SrHfSnS₅ (C2/m) was studied in r²SCAN, where its ΔHf equals -1.38 eV atom⁻¹.

Si₃O₄N₂H₂ (Cc) was studied in r2SCAN+rVV10, where its ΔHf equals -2.03 eV atom⁻¹.

Within r²SCAN, Zr2Ti6Mn6Fe9Be (R-3m) is found to have a ΔHf of -0.16 eV atom⁻¹.

Within r²SCAN, In₂Si (Fm-3m) is found to have a ΔHf of 0.25 eV atom⁻¹.

Within r2SCAN+rVV10, IrTe₃ (P-31m) is found to have a ΔHf of -0.23 eV atom⁻¹.

Within r²SCAN, Ru₆Si (Amm2) is found to have a ΔHf of -0.12 eV atom⁻¹.

NH₄CrI₃ (Cc) was studied in r2SCAN+rVV10, where its ΔHf equals -0.51 eV atom⁻¹.

Within HSE, AlV₂B₂O₈ (P2₁/c) is found to have a ΔHf of -2.68 eV atom⁻¹.

Within GGA-PBEsol, AlB2-type CrB2 (P6/mmm) is found to have a ΔHf of -0.38 eV atom⁻¹. Experimentally, it has a formation enthalpy of -119.4 kJ/mol (298 K, solute-solvent drop calorimetry).

HfFeRh₂ (Fm-3m) was studied in r²SCAN, where its ΔHf equals -0.56 eV atom⁻¹.

SbSiTe₄ (P-1) was studied in r2SCAN+rVV10, where its ΔHf equals -0.09 eV atom⁻¹.

Ti2Ga2N (C2/m) was studied in r²SCAN, where its ΔHf equals -1.01 eV atom⁻¹.

SnMoN (Pnma) was studied in r2SCAN+rVV10, where its ΔHf equals 0.07 eV atom⁻¹.

TlSr₄Hf₁₂TaO₃₂ (P-1) was studied in HSE, where its ΔHf equals -3.36 eV atom⁻¹.

Within r²SCAN, Ti₄Ta₂C₅ (C2/m) is found to have a ΔHf of -0.96 eV atom⁻¹.

Within r²SCAN, Ga4O5 (R-3m) is found to have a ΔHf of -1.76 eV atom⁻¹.

Ba4MgAgSi2 (I4/mcm) was studied in r²SCAN, where its ΔHf equals -0.31 eV atom⁻¹.

La3MoS6 (P21/m) was studied in r2SCAN+rVV10, where its ΔHf equals -2.08 eV atom⁻¹.

Within r2SCAN+rVV10, Zn2Sc2S5 (P21/c) is found to have a ΔHf of -1.57 eV atom⁻¹.

Within HSE, Na₂ZrTeO₆ (P2₁/c) is found to have a ΔHf of -2.10 eV atom⁻¹.

Fe2SiO4 (I-42d) was studied in r2SCAN+U, where its ΔHf equals -2.17 eV atom⁻¹. In experiments on Fe2SiO4 (Pnma), the formation enthalpy is -1480 kJ/mol (298.15 K, HF solution calorimetry).

NbV2Se3 (Cmcm) was studied in r2SCAN+rVV10, where its ΔHf equals -0.90 eV atom⁻¹.

Te₂S₃ (P1) was studied in r2SCAN+rVV10, where its ΔHf equals 0.02 eV atom⁻¹.

Co₃Ni₄Pd (R-3m) was studied in r²SCAN, where its ΔHf equals 0.06 eV atom⁻¹.

BaSnSb2S6 (C2/c) was studied in r²SCAN, where its ΔHf equals -0.81 eV atom⁻¹.

Within r²SCAN, KGaTe₂ (I4/mcm) is found to have a ΔHf of -0.85 eV atom⁻¹.

Mn₂Pt₂AlSi (P2₁/m) was studied in r²SCAN, where its ΔHf equals -0.73 eV atom⁻¹.

Within r²SCAN, PdAl2O4 (C2/m) is found to have a ΔHf of -2.48 eV atom⁻¹.

NiCo₂SnO₆ (R-3) was studied in r2SCAN+U+rVV10, where its ΔHf equals -1.38 eV atom⁻¹.

Within r2SCAN+D4, Ti₂V (P-3m1) is found to have a ΔHf of 0.03 eV atom⁻¹.

Mn₃FeGe₃ (P4/nmm) was studied in r²SCAN, where its ΔHf equals 0.00 eV atom⁻¹.

LiTaO₂ (R3m) was studied in r²SCAN, where its ΔHf equals -2.56 eV atom⁻¹.